DFT results

1. tetragonal SnTiBa2O6 (space group P4/mmm), under 5 GPa pressure: PET-OMAD-S (machine-learned potential) volume 12.9 Å^3/atom
2. monoclinic AlSc5N6 (space group C2/m), -0.5% uniaxial deformation along [100]: PBE volume 11.1 Å^3/atom
3. rhombohedral Ga3InP4 (space group R3m), -2.4% uniaxial deformation along [1-100]: GFN1-xTB (tight binding) volume 22.9 Å^3/atom
4. hexagonal SnTiCo (space group P63/mmc), +1.5% equibiaxial strain in (10-10): PBE volume 15.9 Å^3/atom [experimental value: unstrained SnTiCo (F-43m): volume 17.97 Å³/atom (diffraction)]
5. hcp Pt: PBEsol volume 15.1 Å^3/atom [experimental value: Pt (Fm-3m): volume 15.09 Å³/atom (diffraction)]
6. orthorhombic SnPb2S2Se (space group Imm2), -2% uniaxial deformation along [100]: PET-MAD-S 1.6 (machine-learned potential) volume 26.9 Å^3/atom
7. rhombohedral HgBaF4 (space group R-3m), under 4 GPa pressure: PBE volume 17.1 Å^3/atom
8. h-ScN: PET-OMat-S+D3(BJ) (machine-learned potential) volume 13.3 Å^3/atom [experimental value: ScN (Fm-3m): volume 10.94 Å³/atom (diffraction)]
9. zinc-blende InAs (space group F-43m): r2SCAN volume 28.5 Å^3/atom [experimental value: volume 27.79 Å³/atom (diffraction)]
10. RbIn3C5 (space group Amm2): PBE volume 27.5 Å^3/atom
11. orthorhombic In2Cu9Au (space group Cmmm), under 6 GPa pressure: PBE volume 13.5 Å^3/atom
12. fcc Co: PET-OMat-S (machine-learned potential) volume 10.9 Å^3/atom [experimental value: volume 11.13 Å³/atom (291 K, diffraction)]
13. monoclinic GaAl3P4 (space group Cm), +1.2% uniaxial deformation along [010]: GFN1-xTB (tight binding) volume 21.8 Å^3/atom
14. 3C-Ag: PBE volume 17.9 Å^3/atom [experimental value: volume 17.06 Å³/atom (diffraction)]
15. monoclinic NiCo3C2 (space group Pm), +1.2% equibiaxial strain in (001): RPBE volume 9.6 Å^3/atom
16. orthorhombic HfSnSi2O8 (space group Pmmm): LDA volume 9.8 Å^3/atom
17. rhombohedral CuAg2Co (space group R3m), -3% uniaxial deformation along [0001]: EAM (force field) volume 14.4 Å^3/atom
18. tetragonal TiBaO3 (space group P4mm), -1.5% uniaxial deformation along [001]: PBE volume 13.4 Å^3/atom [experimental value: unstrained TiBaO3 (P4mm): volume 12.86 Å³/atom (diffraction)]
19. cubic InCuNiCo (space group F-43m): LDA volume 12.4 Å^3/atom
20. tetragonal CuCeSrO4 (space group I4mm), under 15 GPa pressure: SevenNet-0 (machine-learned potential) volume 11.9 Å^3/atom
21. Hf2Ti3SiCN3 (space group Imm2), at 4.5 GPa: PET-OMAD-S (machine-learned potential) volume 12.2 Å^3/atom
22. orthorhombic NbTi2HfSi4 (space group Pmmm): PBE volume 15.8 Å^3/atom
23. monoclinic PbSnCa4O8 (space group P2/m): PET-OMAD-S (machine-learned potential) volume 13.3 Å^3/atom
24. LaZn2 (space group P6/mmm), at 4 GPa: CHGNet 0.3.0 (machine-learned potential) (remark: doubtful: it relaxed to a cell whose proportions differ from the given one's by over 8%) volume 21.8 Å^3/atom [experimental value: LaZn2 (Imma) at ambient pressure: volume 23.00 Å³/atom (diffraction)]